Calculated properties

ScTaO4 (space group I-4m2) by MACE-MPA-0 (machine-learned potential) → shear modulus (Hill average) 55.53 GPa, Young's modulus (Hill average) 149.8 GPa, elastic constant C11 337.2 GPa, elastic constant C12 103.9 GPa, elastic constant C13 116.4 GPa, elastic constant C33 189.5 GPa
Ni2CuAl (space group Pmmm) by MACE-MPA-0 (machine-learned potential) → shear modulus (Hill average) 55.38 GPa, Young's modulus (Hill average) 148.9 GPa, energy relative to the P4/mmm structure 34.50 meV/atom, Poisson's ratio (Hill average) 0.345, longitudinal speed of sound in a polycrystal 5.626 km/s, transverse speed of sound in a polycrystal 2.740 km/s
SrCuSF (space group P4/nmm) by DFT-PBEsol → shear modulus (Hill average) 38.13 GPa, Young's modulus (Hill average) 98.07 GPa, elastic constant C11 145.3 GPa, elastic constant C12 36.18 GPa, elastic constant C13 55.29 GPa
ScRhPd2 (space group P4/mmm) by SevenNet-0 (machine-learned potential) → shear modulus (Hill average) 39.34 GPa, Young's modulus (Hill average) 108.8 GPa, elastic constant C11 187.1 GPa, elastic constant C12 140.1 GPa, elastic constant C13 132.6 GPa, elastic constant C33 204.6 GPa
CdLuNO (space group Pmma) by SevenNet-l3i5 (machine-learned potential) → shear modulus (Hill average) 36.43 GPa, Young's modulus (Hill average) 98.39 GPa, Poisson's ratio (Hill average) 0.350, longitudinal speed of sound in a polycrystal 4.335 km/s, transverse speed of sound in a polycrystal 2.080 km/s, elastic Debye temperature 278.4 K
CsRbLiRhBr6 (space group P3m1) by PET-OMAD-S (machine-learned potential) → shear modulus (Hill average) 5.07 GPa, Young's modulus (Hill average) 13.20 GPa, highest zone-centre vibration of the computed cell 291.9 cm⁻¹, energy of mixing from Rb2LiRhBr6 and Cs2LiRhBr6 in the P-3m1 structure 0.597 meV/atom, Poisson's ratio (Hill average) 0.302
Hf6W3PdAu2 (space group Cmmm) by PET-MAD-S 1.6 (machine-learned potential) → shear modulus (Hill average) 56.13 GPa, Young's modulus (Hill average) 148.9 GPa, highest zone-centre vibration of the computed cell 170.8 cm⁻¹, energy of mixing from Hf2WPd and Hf2WAu in the P4/mmm structure 1.303 meV/atom, Poisson's ratio (Hill average) 0.326, longitudinal speed of sound in a polycrystal 3.708 km/s
In7P2As3Sb2 (space group R3m) by PET-OMat-S (machine-learned potential) → shear modulus (Hill average) 22.35 GPa, Young's modulus (Hill average) 57.58 GPa, elastic constant C11 78.63 GPa, elastic constant C12 29.93 GPa, elastic constant C13 25.57 GPa, elastic constant C33 88.21 GPa
ordered Cd0.5Hg0.25Zn0.25S (space group P-4m2) by PET-OMAD-S (machine-learned potential) → shear modulus (Hill average) 19.62 GPa, Young's modulus (Hill average) 53.35 GPa, elastic constant C11 95.60 GPa, elastic constant C12 37.05 GPa, elastic constant C13 56.02 GPa, elastic constant C33 80.33 GPa
ordered MgAl0.5Ga1.5O4 (space group R-3m) by MACE-MPA-0+D3(BJ) (machine-learned potential) → shear modulus (Hill average) 77.99 GPa, Young's modulus (Hill average) 203.4 GPa, highest zone-centre vibration of the computed cell 692.4 cm⁻¹, energy of mixing from MgAl2O4 and MgGa2O4 in the Fd-3m structure 6.617 meV/atom, Poisson's ratio (Hill average) 0.304, longitudinal speed of sound in a polycrystal 7.625 km/s
rock-salt GaN (space group Fm-3m) by DFT-r2SCAN → shear modulus (Hill average) 164.5 GPa, Young's modulus (Hill average) 403.3 GPa, energy relative to the wurtzite structure 467.1 meV/atom, Poisson's ratio (Hill average) 0.226, longitudinal speed of sound in a polycrystal 7.935 km/s [measured: GaN (P63mc): shear modulus = 123 GPa (isotropic average of measured elastic constants), Poisson's ratio = 0.18 (single crystal, 298 K), longitudinal speed of sound = 7.799 km/s (single crystal, average of measured single-crystal elastic constants); GaN (hexagonal, P63mc): Young's modulus = 305 GPa (Voigt average of measured single-crystal stiffnesses)]
TaPdGeSi (space group Pmn21) by PET-MAD-S 1.6 (machine-learned potential) → shear modulus (Hill average) 58.32 GPa, Young's modulus (Hill average) 153.4 GPa, Poisson's ratio (Hill average) 0.315, longitudinal speed of sound in a polycrystal 4.656 km/s, transverse speed of sound in a polycrystal 2.418 km/s, elastic Debye temperature 318.7 K
ordered Mg0.4Cd0.2Zn0.4Te (space group Imm2) by PET-OMat-S (machine-learned potential) → shear modulus (Hill average) 15.45 GPa, Young's modulus (Hill average) 40.70 GPa, Poisson's ratio (Hill average) 0.318, longitudinal speed of sound in a polycrystal 3.506 km/s, transverse speed of sound in a polycrystal 1.813 km/s, elastic Debye temperature 188.7 K
Ga3Al2BN6 (space group P3m1) by PET-OMat-S (machine-learned potential) → shear modulus (Hill average) 40.59 GPa, Young's modulus (Hill average) 113.7 GPa, elastic constant C11 238.9 GPa, elastic constant C12 232.6 GPa, elastic constant C13 79.04 GPa, elastic constant C33 453.8 GPa
TiGaSb (space group P4/nmm) by PET-OMat-S (machine-learned potential) → shear modulus (Hill average) 39.90 GPa, Young's modulus (Hill average) 103.6 GPa, elastic constant C11 111.5 GPa, elastic constant C12 77.49 GPa, elastic constant C13 62.54 GPa, elastic constant C33 143.5 GPa
CuInTeS (space group Cc) by DFT-PBEsol → shear modulus (Hill average) 23.26 GPa, Young's modulus (Hill average) 61.96 GPa, highest zone-centre vibration of the computed cell 295.4 cm⁻¹, energy of mixing from CuInS2 and CuInTe2 in the I-42d structure 20.96 meV/atom, Poisson's ratio (Hill average) 0.332, longitudinal speed of sound in a polycrystal 4.042 km/s
Ge3Si7 (space group Imm2) by PET-MAD-S 1.6 (machine-learned potential) → shear modulus (Hill average) 51.13 GPa, Young's modulus (Hill average) 126.9 GPa, Poisson's ratio (Hill average) 0.241, Vickers hardness (empirical estimate) 7.721 GPa, longitudinal speed of sound in a polycrystal 6.745 km/s, transverse speed of sound in a polycrystal 3.940 km/s
CoNi3Pd2 (space group P3m1) by MACE-MPA-0 (machine-learned potential) → shear modulus (Hill average) 72.70 GPa, Young's modulus (Hill average) 192.8 GPa, elastic constant C11 311.8 GPa, elastic constant C12 142.6 GPa, elastic constant C13 112.6 GPa, elastic constant C33 304.6 GPa
ordered Cd0.2Hg0.8Se0.6Te0.4 (space group Imm2) by SOGGA → shear modulus (Hill average) 13.58 GPa, Young's modulus (Hill average) 37.27 GPa, Poisson's ratio (Hill average) 0.372, longitudinal speed of sound in a polycrystal 2.961 km/s, transverse speed of sound in a polycrystal 1.335 km/s, elastic Debye temperature 143.2 K
IrSF (space group P3m1) by SevenNet-l3i5+D3(BJ) (machine-learned potential) → shear modulus (Hill average) 14.09 GPa, Young's modulus (Hill average) 38.84 GPa, elastic constant C11 131.2 GPa, elastic constant C12 90.40 GPa, elastic constant C13 24.91 GPa, elastic constant C33 44.55 GPa
SnGe4C (space group I-4m2) by PET-OMAD-S (machine-learned potential) (remark: doubtful: the cell is unstable against strain in DFT) → shear modulus (Hill average) 31.54 GPa, Young's modulus (Hill average) 83.47 GPa, elastic constant C11 118.2 GPa, elastic constant C12 55.96 GPa, elastic constant C13 60.29 GPa, elastic constant C33 118.5 GPa
Pb7S2Se2Te3 (space group R-3m) by PET-OMat-S (machine-learned potential) → shear modulus (Hill average) 21.16 GPa, Young's modulus (Hill average) 54.66 GPa, elastic constant C11 69.87 GPa, elastic constant C12 25.84 GPa, elastic constant C13 35.20 GPa, elastic constant C33 60.69 GPa
Na2Mg2SbAs (space group P4/nmm), 2 + 2 superlattice by DFT-HSE06 → shear modulus (Hill average) 19.16 GPa, Young's modulus (Hill average) 48.05 GPa, elastic constant C11 73.14 GPa, elastic constant C12 5.87 GPa, elastic constant C13 18.68 GPa, elastic constant C33 60.12 GPa
YScInAl (space group P4mm) by SevenNet-0 (machine-learned potential) → shear modulus (Hill average) 9.06 GPa, Young's modulus (Hill average) 25.92 GPa, elastic constant C11 63.20 GPa, elastic constant C12 61.62 GPa, elastic constant C13 58.27 GPa, elastic constant C33 71.51 GPa
Li2TiCrS4 (space group P2/m) by MACE-MPA-0 (machine-learned potential) → shear modulus (Hill average) 34.05 GPa, Young's modulus (Hill average) 84.68 GPa, Poisson's ratio (Hill average) 0.244, longitudinal speed of sound in a polycrystal 5.699 km/s, transverse speed of sound in a polycrystal 3.318 km/s, elastic Debye temperature 432.7 K
CsCl-type ScRu by PET-OMAD-S (machine-learned potential) → shear modulus (Hill average) 48.80 GPa, Young's modulus (Hill average) 131.3 GPa, elastic constant C11 227.2 GPa, elastic constant C12 98.07 GPa, elastic constant C44 40.43 GPa, Poisson's ratio (Hill average) 0.345 [measured: Young's modulus = 155 GPa (B2)]
LaAl2Sb (space group P4/mmm) by MACE-MPA-0 (machine-learned potential) → shear modulus (Hill average) 20.49 GPa, Young's modulus (Hill average) 55.22 GPa, elastic constant C11 88.08 GPa, elastic constant C12 57.23 GPa, elastic constant C13 50.36 GPa, elastic constant C33 63.79 GPa
CsCl-type CsI by DFT-PBEsol → shear modulus (Hill average) 7.94 GPa, Young's modulus (Hill average) 19.75 GPa, elastic constant C11 24.97 GPa, elastic constant C12 6.78 GPa, elastic constant C44 7.25 GPa [measured: shear modulus = 7.2 GPa, Young's modulus = 18 GPa (cubic, polycrystal, 293 K), C11 = 24.5 GPa (single crystal, 293 K, ultrasonic), C12 = 6.7 GPa (CsCl type, single crystal, 298 K), C44 = 6.31 GPa]
Ga2AlAsSe3 (space group Cm) by PET-OMAD-S (machine-learned potential) → shear modulus (Hill average) 23.95 GPa, Young's modulus (Hill average) 59.28 GPa, Poisson's ratio (Hill average) 0.237, longitudinal speed of sound in a polycrystal 3.842 km/s, transverse speed of sound in a polycrystal 2.254 km/s, elastic Debye temperature 257.7 K
ordered Cd0.5Hg0.5S (space group I-42d) by PET-OMAD-S (machine-learned potential) → shear modulus (Hill average) 15.63 GPa, Young's modulus (Hill average) 43.11 GPa, elastic constant C11 70.04 GPa, elastic constant C12 53.89 GPa, elastic constant C13 53.83 GPa, elastic constant C33 70.75 GPa
GeSi11 (space group P3m1) by DFT-PBEsol → shear modulus (Hill average) 59.53 GPa, Young's modulus (Hill average) 146.8 GPa, elastic constant C11 181.3 GPa, elastic constant C12 53.62 GPa, elastic constant C13 37.11 GPa
Cs2AuCuSe2 (space group C2/m) by DFT-PBEsol → shear modulus (Hill average) 6.02 GPa, Young's modulus (Hill average) 16.01 GPa, Poisson's ratio (Hill average) 0.329, longitudinal speed of sound in a polycrystal 2.146 km/s, transverse speed of sound in a polycrystal 1.082 km/s